We ran LAK on As1 N2 Zr2 in I4/mmm (at 2 GPa) and found that its mean atomic volume is 16.7 Å³ per atom. We ran GGA-PBEsol on Pb2Sn4S3Se3 in P2/m (+1.6% biaxial strain in the (001) plane) and found that its mean atomic volume is 26.1 Å³ per atom. We ran r2SCAN meta-GGA on Ge1 Ti1 in P6_3/mmc (started as wurtzite) and found that its mean atomic volume is 21.4 Å³ per atom. When Li5 Sb1 in R32 (-0.8% biaxial strain in the (0001) plane) is calculated with PET-MAD-S 1.6 (machine-learned potential), the mean atomic volume is 18.0 Å³ per atom. We ran GFN1-xTB (tight binding) on TiO2 (titanium dioxide) in P3_121 and found that its mean atomic volume is 17.0 Å³ per atom. When TiO2 (P42/mnm) is measured, the volume is 10.41 Å³/atom (diffraction). When C4 Hf6 Si1 V1 in P-6m2 is calculated with r2SCAN meta-GGA, the mean atomic volume is 14.7 Å³ per atom. We ran GGA-PBEsol on IrRhAl in Pmmm and found that its mean atomic volume is 16.4 Å³ per atom. We ran GGA-PBE on antifluorite rubidium sulfide in Fm-3m and found that its mean atomic volume is 40.1 Å³ per atom. Experiment gives it a volume of 37.31 Å³/atom (diffraction). When Cd4 S1 Se2 Te1 in Pm is calculated with PET-MAD-S 1.6 (machine-learned potential), the mean atomic volume is 29.4 Å³ per atom. We ran PET-OMat-S (machine-learned potential) on BaTlSiH in P3m1 and found that its mean atomic volume is 24.7 Å³ per atom. When SrNbO3 in Pm-3m (at 20 GPa) is calculated with GGA-PBEsol, the mean atomic volume is 11.9 Å³ per atom. When SrNbO3 (Pnma) at ambient pressure is measured, the volume is 13.07 Å³/atom (diffraction). When MgTe (magnesium telluride) in Fm-3m (started as rocksalt) is calculated with GGA-PBEsol, the mean atomic volume is 25.8 Å³ per atom. Experiment gives MgTe (P63mc) a volume of 32.42 Å³/atom (diffraction). We ran GGA-PBE on CuInSe2 in P63/mmc and found that its mean atomic volume is 27.6 Å³ per atom. Experimentally, CuInSe2 (I-42d) has a volume of 24.26 Å³/atom (diffraction). We ran PBE+U on Co2 K2 O13 Ta4 in C2/m and found that its mean atomic volume is 14.3 Å³ per atom. We ran GGA-PBE on Fe2Ni2N in P4/mmm (-1.2% biaxial strain in the (001) plane) and found that its mean atomic volume is 10.5 Å³ per atom. We ran Tersoff (force field) on Ge2 Si1 in P3m1 (-1.5% uniaxial strain along [11-20]) and found that its mean atomic volume is 21.5 Å³ per atom. We ran GFN1-xTB (tight binding) on Co1 Nb3 S6 in P6_322 (-1.5% biaxial strain in the (0001) plane) and found that its mean atomic volume is 15.0 Å³ per atom. We ran GGA-PBE on Al2 As3 Ga2 P1 in Cm and found that its mean atomic volume is 22.9 Å³ per atom. When ordered HgSe0.5Te0.5 in R3m is calculated with Stillinger-Weber (force field), the mean atomic volume is 30.8 Å³ per atom. When Ge1 Ta1 in F-43m is calculated with LAK, the mean atomic volume is 25.8 Å³ per atom. We ran SevenNet-l3i5 (machine-learned potential) on Mo2 Si8 Ta1 W1 in Cmm2 (at 1.5 GPa) and found that its mean atomic volume is 13.8 Å³ per atom. We ran MACE-MPA-0 (machine-learned potential) on Cu2 Hf1 Se4 Zn1 in I-4 (+1% uniaxial strain along [001]) and found that its mean atomic volume is 23.7 Å³ per atom. We ran r²SCAN+rVV10 on Al4 N3 P1 in P3m1 (remark: doubtful: the cell may not be fully relaxed) and found that its mean atomic volume is 18.0 Å³ per atom. We ran GGA-PBE on GaScIn2N4 in Cm and found that its mean atomic volume is 11.9 Å³ per atom.